First-principles data

MACE-MPA-0 (machine-learned potential) gives InGa$_4$N$_5$ [No. 82] a stiffness matrix element C44 of 126.6 GPa, a Poisson's ratio (Voigt–Reuss–Hill average) of 0.254, a H$_V$ (empirical estimate) of 13.04 GPa, a longitudinal acoustic velocity (polycrystalline average) of 6.499 km/s, a S-wave velocity of the polycrystalline material of 3.731 km/s and an elastic-constant Debye temperature T$_D$ of 532.9 K.
DFT (LDA) gives sinoite (disilicon dinitride oxide) ([100] axis strained uniaxially by -1.2%) a computed energy band gap of 5.04 eV.
In the lab, unstrained SiC (4H, P63mc) shows a band gap of 3.2 eV (298 K). PBE0 gives 4H-SiC [P63mc] (-2.4% biaxial strain in the (0001) plane) a computed energy band gap of 3.91 eV.
PBE+D3(BJ) gives Zn$_3$S$_2$Se [No. 21] a modulus of rigidity (Hill average) of 38.62 GPa, a Hill-averaged Young's modulus of 99.82 GPa, a Poisson's ratio (Voigt–Reuss–Hill average) of 0.292, a longitudinal acoustic velocity (polycrystalline average) of 5.080 km/s and a S-wave velocity of the polycrystalline material of 2.752 km/s.
DFT-PBE gives MnFeGa2F10 [C2/m] (+3% biaxial strain in the (001) plane) a computed energy band gap of 0.72 eV.
PET-OMat-S (machine-learned potential) predicts that Sb$_2$S$_2$Te [No. 139] (external pressure of 8 GPa) has a frequency of the lowest Γ-point optical mode (negative values denote imaginary frequencies) of -32.00 cm-1.
PBE+D3 predicts that aluminum trichloride [No. 12] ((001) in-plane biaxial strain of +2.4%, no out-of-plane cell relaxation) has a m$_h$* (harmonic average over directions) of 1.711 m_e, a strain energy per atom of 7.674 meV per atom and a half-trace of the in-plane stress tensor (compression negative) of 2.153 GPa.
DFT (r2SCAN) predicts that CsKCo$_2$F$_8$ [No. 129] has a computed gap between occupied and unoccupied bands at the sampled k-points (may overestimate the band gap, reported as 0 below 0.1 eV) of 1.28 eV.
PET-MAD-S 1.6 (machine-learned potential) gives Ge$_5$Si [No. 156] a volume per atom of 22.4 Å3/atom.
DFT-PBE predicts that Cd$_2$BiCl [No. 160] (remark: doubtful) has a volume per atom of 36.6 Å3/atom.
r2SCAN+rVV10 gives PbCdSSe [No. 160] (under biaxial strain of +1.5% in the (0001) plane) a volume per atom of 24.9 Å3/atom.
PET-MAD-S 1.6 (machine-learned potential) gives TiTa [No. 221] an energy difference ΔE with respect to the P3m1 phase of -42.50 meV per atom.
PBE0@PBE predicts that Li$_2$InAlS$_4$ [No. 82] has a computed energy band gap of 4.73 eV.
PET-OMat-S (machine-learned potential) predicts that CdZnSSe [No. 156] has a volume per atom of 24.9 Å3/atom.
DFT-PBE gives HfMoO$_5$ [No. 6] (under biaxial strain of +1.5% in the (001) plane) a lattice constant a of 4.035 angstrom, a b-axis length of 3.850 angstrom, a unit cell dimension c of 6.539 angstrom, a mass density of 5.881 g cm⁻³, an average nearest-neighbor distance of 1.893 angstrom and a distance from hafnium to the closest atom in its first coordination shell of 1.984 angstrom.
Measurements on Tb3CoGaS7 (P63) find a volume of 20.37 Å³/atom (173 K, diffraction). DFT-PBE gives Tb$_3$CoGaS$_7$ [No. 173] a volume per atom of 20.4 Å3/atom.
PBE+D3(BJ) gives Bi$_4$S$_3$Te$_3$ [No. 160] ((001) in-plane biaxial strain of +4.5%, no out-of-plane cell relaxation) an average nearest-neighbor distance of 3.008 angstrom, a distance from tellurium to the closest atom in its first coordination shell of 3.068 angstrom and a longest Te–neighbour distance in the first coordination sphere of 3.078 angstrom.
DFT-PBEsol predicts that ThCr2Si2-type LaCo$_2$P$_2$ [No. 139] has a density of electronic states g(E) within roughly 0.2 eV on either side of the Fermi level of 0.847 states/eV per atom.
DFT-PBE gives CsCl-type ruthenium aluminide ([001] axis strained uniaxially by -2.4%) a density of electronic states g(E) within roughly 0.2 eV on either side of the Fermi level of 0.787 states/eV per atom, an average v$_F$ of 5.555 10⁵ m/s, a strain energy per atom of 5.920 meV per atom and a uniaxial stress (+ tensile, − compressive) of -5.835 GPa.
PET-MAD-S 1.6 (machine-learned potential) predicts that SnGe [No. 186] has an energy difference ΔE with respect to the P2 phase of -253.9 meV per atom.
DFT-PBEsol predicts that CuAsC$_2$O$_6$ [No. 148] has a m$_h$* (harmonic average over directions) of 2.514 m_e.
DFT (LDA) predicts that MgSnZn$_2$O$_4$ [No. 8] ([001] axis strained uniaxially by +4.5%) (remark: doubtful) has a m$_h$* (harmonic average over directions) of 1.279 m_e.
r2SCAN+D3(BJ)-ATM gives SrCaTi$_2$O$_6$ [No. 65] a computed energy band gap of 2.31 eV.
DFT-PBE gives iron palladium [No. 166] (spin-restricted) a density of electronic states g(E) within roughly 0.4 eV on either side of the Fermi level of 2.169 states/eV per atom and an energy relative to the ferromagnetically initialized state of 742.0 meV per Fe atom.